First-principles data

[r2SCAN+rVV10] CaMg2As2 (P-3m1): V/N = 23 Å^3/atom [expt.: volume 23.26 Å³/atom (diffraction)]
[r²SCAN] LiMgAlO3 (Imm2, no. 44): V/N = 8 Å^3/atom
[HSE06 with charged-cell correction] aluminum-doped 4H-SiC with a doping concentration of 10^20.3 cm⁻³, grown at 2100 °C, an anion share of 0.9 and a hydrogen pressure of 10^−1 bar (remark: hydrogen from H2 or its compound with the anion, whichever gives it the lower chemical potential): acceptor energy level = 0.213 eV
[our DFT code (PBEsol)] MgO: MgO with 3 N added, in charge state +1, structure 0f1e45: E − E_initial = 3.01 eV
[VASP (PBEsol with hybrid band edges)] GaSb, doped with 10^19.75 cm⁻³ Be, grown at 700 °C with anion share 0.9 and 10^−0.5 bar of hydrogen, annealed at 550 °C: decimal logarithm of the hole number density per cubic centimetre = 19.75, log₁₀ of the concentration of compensating charges in cm⁻³ = 16.89, log10 concentration at the solubility limit (at./cm³) = 20.09, dopant supersaturation = -0.170 eV
[r²SCAN] LaMg2Si2 (P4/mmm, no. 123): calculated density = 3.74 g/cm3, energy above the convex hull of competing phases = -27 meV/atom, cohesive energy of the solid = 3.87 eV/atom, D(EF) = 0.30 per eV per atom
[r2SCAN+rVV10] HfNH (R-3m, no. 166): total magnetic moment per atom = 0.0 μB/atom
[r²SCAN] SmIr3B2 (P6/mmm, no. 191) (remark: 4f levels left out): computed bandgap energy = 0.0 eV
[our DFT code (r2SCAN)] GeO2, doped with 10^18.3 cm⁻³ Ga, grown at 700 °C with anion share 0.9 and 10^−0.5 bar of hydrogen (remark: hydrogen from H2 or its compound with the anion, whichever gives it the lower chemical potential): EF(300 K) = 0.105 eV, acceptor energy level = 0.112 eV, log10 concentration at the solubility limit (at./cm³) = 19.55, dopant supersaturation = -0.438 eV
[r²SCAN] Ba5Al4SnO13 (P63/mmc): ΔHf = -3.0 eV/atom
[r²SCAN] ordered Sr0.25Ca0.75O (C2/m, no. 12): ΔHf = -3.1 eV/atom
[r2SCAN+rVV10] CsNaBC3 (R-3m, no. 166): ΔHf = 0.0 eV/atom